Simulation summary

EuO<sub>6</sub>SrTi<sub>2</sub> [I-42m, No. 121]; HSE12s; net magnetization: 0.70 Bohr magnetons per atom
double perovskite Ba<sub>2</sub>MgMoO<sub>6</sub>; GGA-PBEsol; onset energy of strong light absorption (abs. coeff. 10/μm): 2.798 eV; optical reflectance for 589 nm light: 19.88 %; 589 nm refractive index: 2.609; imaginary refractive index (589 nm): 0.001; 193 nm refractive index: 2.510; imaginary refractive index (193 nm): 0.211
Al<sub>2</sub>In<sub>2</sub>P<sub>3</sub>Sb [R3m, No. 160], (11-20) plane strained biaxially by -1%; r²SCAN; a-axis lattice constant: 4.092 Å; lattice constant c: 40.54 Å; density: 4.188 g/cm3; average nearest-neighbor distance: 2.465 Å; shortest P nearest-neighbour distance: 2.345 Å; longest P bond length in the first coordination shell: 2.555 Å
MoO<sub>6</sub>W [P4mm, No. 99], (001) plane strained biaxially by -2%; GGA-PBEsol; mean atomic volume: 13.7 Å^3/atom
B<sub>4</sub>CCl<sub>6</sub>O [R3m, No. 160]; rMS-RPBEl (remark: doubtful: the result may have an error that comes from the set-up or the analysis); electron effective mass m*: 3.08 mₑ
Cs2NiF4 [I4/mmm]; HSEsol; Voigt–Reuss–Hill shear modulus: 17.74 GPa; Young's modulus (Voigt–Reuss–Hill average): 45.92 GPa; maximum phonon frequency at Γ (simulation cell): 446.4 cm-1; largest local magnetic moment (spin contribution): 1.772 μB; isotropic Poisson ratio (VRH): 0.294; longitudinal wave velocity of the polycrystalline aggregate: 3.384 km/s
Br<sub>2</sub>Hg [Cmc2<sub>1</sub>, No. 36]; r²SCAN+D3(BJ); mean atomic volume: 32.2 Å^3/atom; vs experimental value: volume 32.73 Å³/atom (diffraction)
Cd7S5SeTe [R3m]; GGA-PBEsol; DOS near E<sub>F</sub> (about ±0.4 eV): 0.132 states/eV per atom
Au<sub>2</sub>InZr<sub>3</sub> [P4/mmm, No. 123]; r²SCAN; mean atomic volume: 20.4 Å^3/atom
SrMg2Ag4 [I4/mmm], +2% uniaxial strain along [110]; LDA; calculated energy gap: 0.00 eV
IrLiO<sub>6</sub>Sn<sub>2</sub> [R3, No. 146], keeping the LiIrPb<sub>2</sub>O<sub>6</sub> lattice; GGA-PBEsol; bulk modulus B<sub>0</sub>: 65 GPa
Fe2Pt2Ni3 [Cmmm]; PBEsol+DMFT; long-time d-shell moment in the paramagnet (maximum over sites): 2.200 μB; maximum instantaneous local moment of a d shell: 2.580 μB
Ca3Hg2As4 [C2/m]; r²SCAN; bulk modulus B<sub>0</sub>: 51 GPa
Ti4CoAu [P4/mmm]; r²SCAN; DOS near E<sub>F</sub> (about ±0.2 eV): 0.558 states/eV per atom; spin polarization near E<sub>F</sub>: 7.28 %; largest local magnetic moment (spin contribution): 1.188 μB
MgPd5Al4 [P4/mmm], -1% biaxial strain in the (100) plane; SCAN; calculated energy gap: 0.00 eV
Al<sub>9</sub>Cu<sub>4</sub>NiRu<sub>2</sub> [P4mm, No. 99]; vdW-DF-C09 (remark: doubtful: it includes the strain energy of another functional's geometry); formation energy from the elements: -0.32 eV per atom
AsMn<sub>2</sub>PPt<sub>10</sub> [I4/mmm, No. 139], spins antiparallel between neighbouring (101) planes; HSE06; DOS near E<sub>F</sub> (about ±0.4 eV): 0.344 states/eV per atom; largest local magnetic moment (spin contribution): 4.503 μB; energy difference ΔE with respect to the ferromagnetically initialised state: 49.30 meV per Mn atom
Te2O2SeS [#6], (001) plane strained biaxially by +2%, remaining dimensions unchanged; rev-vdW-DF2 (remark: doubtful: it relaxed to a cell whose proportions differ from the given one's by over 8%); electron effective mass m*: 0.25 mₑ
GeS<sub>6</sub>Sn<sub>3</sub>Te<sub>2</sub> [P3m1, No. 156], [11-20], [1-100] shear strain component = +3.38%; r²SCAN+D3(BJ) (remark: doubtful: the average over energy may be far from the value at the Fermi level itself, and can even change the other way); DOS near E<sub>F</sub> (about ±0.4 eV): 0.236 states/eV per atom
BaHfNb<sub>2</sub>O<sub>8</sub> [P-3m1, No. 164]; HSE06; mean atomic volume: 18.0 Å^3/atom
GaN<sub>6</sub>Sc<sub>3</sub>Y<sub>2</sub> [P4mm, No. 99], under 5 GPa; r²SCAN; a-axis lattice constant: 3.245 Å; lattice constant c: 13.80 Å; density: 5.327 g/cm3; average nearest-neighbor distance: 2.182 Å
O<sub>7</sub>TaY<sub>3</sub> [Cmcm, No. 63]; revTPSS (remark: doubtful: it includes the strain energy of another functional's geometry); formation energy from the elements: -3.43 eV per atom
SnVF5 [Immm], spins alternating (001) planes; r²SCAN; largest local magnetic moment (spin contribution): 1.623 μB; energy relative to the solution obtained from ferromagnetic initial spins: 0.37 meV per V atom
Ni2CoCuIn2 [P3m1]; GGA-PBEsol; a-axis lattice constant: 4.223 Å; lattice constant c: 5.205 Å; density: 9.700 g/cm3; average nearest-neighbor distance: 2.541 Å; shortest Cu nearest-neighbour distance: 2.589 Å; longest Cu bond length in the first coordination shell: 2.940 Å
SnTe2 [P63mc], -2% biaxial strain in the (0001) plane; LDA (VWN); DOS near E<sub>F</sub> (about ±0.2 eV): 0.513 states/eV per atom
AlIr<sub>7</sub> [I4/mmm, No. 139]; GGA-PBEsol (remark: without LO-TO splitting); ω<sub>max</sub>(Γ): 281 cm-1
Ni3AuCu2 [P6/mmm]; GGA-PBEsol; DOS near E<sub>F</sub> (about ±0.2 eV): 1.046 states/eV per atom; spin polarization near E<sub>F</sub>: -44.42 %; largest local magnetic moment (spin contribution): 0.330 μB
BaZnIn [P-6m2]; GGA-PBEsol; mean atomic volume: 29.4 Å^3/atom
LaPt<sub>2</sub>Zn<sub>2</sub> [P4/mmm, No. 123]; GGA-PBEsol; formation energy from the elements: -0.77 eV per atom
VS2 [P-6m2]; r²SCAN+SOC; DOS near E<sub>F</sub> (about ±0.2 eV): 0.155 states/eV per atom; largest local magnetic moment (spin contribution): 1.006 μB; maximum absolute local orbital moment: 0.007 μB
Ca2CdO3 [C2/c]; GGA-PBEsol; formation energy from the elements: -2.41 eV per atom
Hg<sub>3</sub>MgSr<sub>2</sub> [Cm, No. 8]; r²SCAN; mean atomic volume: 28.6 Å^3/atom